First-principles data

Experimentally, SiO2 (P42/mnm) has an optical gap of 8.75 eV (single crystal, 290 K, optical absorption threshold). We ran GGA-PBEsol on α-quartz SiO2 and found that its calculated lowest direct bandgap is 5.991 eV.